Simulation summary

## monoclinic ordered HgGeP0.5As1.5 (C2), under biaxial strain of -1% in the (001) plane
r²SCAN results
lattice constant a: 8.290 Å
lattice constant b: 11.14 Å
lattice constant c: 8.434 Å
density: 6.839 g/cm³
mean distance to the nearest neighbour: 2.441 Å
shortest distance from As to its first shell of neighbours: 2.422 Å

## Pd8Sn3Pb (Pm), -2% uniaxial strain along [100]
r²SCAN results
lattice constant a: 5.640 Å
lattice constant b: 4.398 Å
lattice constant c: 8.275 Å
density: 11.45 g/cm³
mean distance to the nearest neighbour: 2.710 Å
shortest distance from Pd to its first shell of neighbours: 2.669 Å

## tetragonal Ba2CdH6 (I4/mmm)
r²SCAN results
lattice constant a: 4.230 Å
lattice constant c: 14.92 Å
density: 4.888 g/cm³
mean distance to the nearest neighbour: 2.252 Å

## hexagonal Hf3Zr3GeSi2 (P-62m), under biaxial strain of +1% in the (11-20) plane
r²SCAN results
lattice constant a: 7.423 Å
lattice constant c: 3.770 Å
density: 8.733 g/cm³
mean distance to the nearest neighbour: 2.785 Å
shortest distance from Si to its first shell of neighbours: 2.761 Å
longest distance from Si to its first shell of neighbours: 2.949 Å

## Sr3Ta2TiO9 (P-3m1)
r²SCAN results
lattice constant a: 5.649 Å
lattice constant c: 6.925 Å
density: 7.085 g/cm³
mean distance to the nearest neighbour: 2.152 Å
shortest distance from Ti to its first shell of neighbours: 1.996 Å
longest distance from Ti to its first shell of neighbours: 1.996 Å

## WMo6 (C2/m)
r²SCAN results
lattice constant a: 18.13 Å
lattice constant b: 4.464 Å
lattice constant c: 2.737 Å
density: 11.45 g/cm³
mean distance to the nearest neighbour: 2.732 Å
β of the conventional cell: 95.74 °

## rhombohedral Mg2ScNi9 (R-3m), under biaxial strain of +1% in the (0001) plane
r²SCAN results
lattice constant a: 4.782 Å
lattice constant c: 23.22 Å
density: 6.736 g/cm³
mean distance to the nearest neighbour: 2.471 Å
shortest distance from Sc to its first shell of neighbours: 2.761 Å
longest distance from Sc to its first shell of neighbours: 3.317 Å

## monoclinic AsSb5 (Cm)
r2SCAN+D3(BJ) results
lattice constant a: 12.10 Å
lattice constant b: 4.110 Å
lattice constant c: 8.735 Å
density: 5.991 g/cm³
mean distance to the nearest neighbour: 2.772 Å
β of the conventional cell: 119.2 °

## CsBe4As3 (P4/mmm)
HSE06 results
lattice constant a: 3.794 Å
lattice constant c: 10.40 Å
density: 4.367 g/cm³
mean distance to the nearest neighbour: 2.449 Å
shortest distance from Be to its first shell of neighbours: 2.252 Å
longest distance from Be to its first shell of neighbours: 2.917 Å

## TiWCSi (R3m), +1.2% biaxial strain in the (0001) plane
r²SCAN results
lattice constant a: 3.111 Å
lattice constant c: 18.91 Å
density: 8.543 g/cm³
mean distance to the nearest neighbour: 2.249 Å
shortest distance from Ti to its first shell of neighbours: 2.111 Å
longest distance from Ti to its first shell of neighbours: 2.111 Å

## cubic LiBa4Ta3O12 (Im-3m)
HSE06 results
lattice constant a: 8.205 Å
density: 7.763 g/cm³
mean distance to the nearest neighbour: 2.162 Å

## monoclinic Ni5AuAgIn5 (Cm)
PBEsol results
lattice constant a: 8.946 Å
lattice constant b: 5.329 Å
lattice constant c: 8.714 Å
density: 9.372 g/cm³
mean distance to the nearest neighbour: 2.583 Å
β of the conventional cell: 90.25 °

## Pb7SSe5Te (R3m), +1.5% uniaxial strain along [0001]
r²SCAN results
lattice constant a: 4.362 Å
lattice constant c: 76.27 Å
density: 7.947 g/cm³
mean distance to the nearest neighbour: 3.088 Å
shortest distance from Se to its first shell of neighbours: 3.090 Å
longest distance from Se to its first shell of neighbours: 3.101 Å

## tetragonal CrRhPd6 (P4/mmm), under biaxial strain of -2% in the (110) plane
r²SCAN results
remark: doubtful
lattice constant a: 5.489 Å
lattice constant c: 3.857 Å
density: 11.35 g/cm³
mean distance to the nearest neighbour: 2.698 Å
shortest distance from Pd to its first shell of neighbours: 2.682 Å
longest distance from Pd to its first shell of neighbours: 2.780 Å

## triclinic Y6PbGe3Si4 (P1), under biaxial strain of -1.5% in the (001) plane
r²SCAN results
lattice constant a: 5.721 Å
lattice constant b: 7.350 Å
lattice constant c: 8.326 Å
density: 5.840 g/cm³
mean distance to the nearest neighbour: 2.636 Å
shortest distance from Si to its first shell of neighbours: 2.377 Å

## SnGe3P4 (C2/m)
r2SCAN+D3(BJ) results
lattice constant a: 12.81 Å
lattice constant b: 7.392 Å
lattice constant c: 8.835 Å
density: 4.183 g/cm³
mean distance to the nearest neighbour: 2.360 Å
β of the conventional cell: 119.1 °

## orthorhombic LuGeTe4 (Cmc2_1), at 1.5 GPa
r2SCAN+rVV10 results
lattice constant a: 3.960 Å
lattice constant b: 15.82 Å
lattice constant c: 11.27 Å
density: 7.130 g/cm³
mean distance to the nearest neighbour: 2.748 Å
mean distance from the Lu site to its 8 nearest neighbours: 3.057 Å

## tetragonal Y2FeAu (P4/mmm), under biaxial strain of -0.75% in the (001) plane
PBEsol results
lattice constant a: 3.381 Å
lattice constant c: 7.030 Å
density: 8.901 g/cm³
mean distance to the nearest neighbour: 2.925 Å
shortest distance from Au to its first shell of neighbours: 3.058 Å
longest distance from Au to its first shell of neighbours: 3.515 Å

## MgCd4O5 (I4/m)
HSE06 results
lattice constant a: 7.335 Å
lattice constant c: 4.635 Å
density: 7.377 g/cm³
mean distance to the nearest neighbour: 2.227 Å
shortest distance from Mg to its first shell of neighbours: 2.155 Å
longest distance from Mg to its first shell of neighbours: 2.318 Å

## monoclinic H4FeO2Cl2 (C2/m), uniaxial strain ε = +1.5% along [001]
r²SCAN results
lattice constant a: 7.186 Å
lattice constant b: 8.611 Å
lattice constant c: 3.639 Å
density: 2.424 g/cm³
mean distance to the nearest neighbour: 1.374 Å
shortest distance from Fe to its first shell of neighbours: 2.067 Å
observed: H4FeO2Cl2 (C2/m): a = 7.352, b = 8.561, c = 3.637 Å (298 K, X-ray powder diffraction, on the paper's own axes); unstrained H4FeO2Cl2 (monoclinic, C2/m): density 2.39 g/cm³ (298 K)

## orthorhombic In6PAs5 (C222), under biaxial strain of +3% in the (100) plane
r²SCAN results
lattice constant a: 5.873 Å
lattice constant b: 18.77 Å
lattice constant c: 6.258 Å
density: 5.270 g/cm³
mean distance to the nearest neighbour: 2.638 Å
shortest distance from In to its first shell of neighbours: 2.602 Å

## tetragonal CrCo2PdN (P4/mmm), uniaxial strain ε = +0.8% along [001]
r²SCAN results
lattice constant a: 3.787 Å
density: 8.477 g/cm³
mean distance to the nearest neighbour: 2.068 Å
mean transverse strain: -0.225 %

## monoclinic Ti3Al7 (C2/m)
PBEsol results
lattice constant a: 14.46 Å
lattice constant b: 3.885 Å
lattice constant c: 5.616 Å
density: 3.550 g/cm³
mean distance to the nearest neighbour: 2.721 Å
β of the conventional cell: 99.65 °

## MnFe14Al (Cmmm), +1.5% uniaxial strain along [001]
PBEsol results
lattice constant a: 5.553 Å
lattice constant b: 7.915 Å
lattice constant c: 8.025 Å
density: 8.134 g/cm³
mean distance to the nearest neighbour: 2.412 Å
shortest distance from Al to its first shell of neighbours: 2.417 Å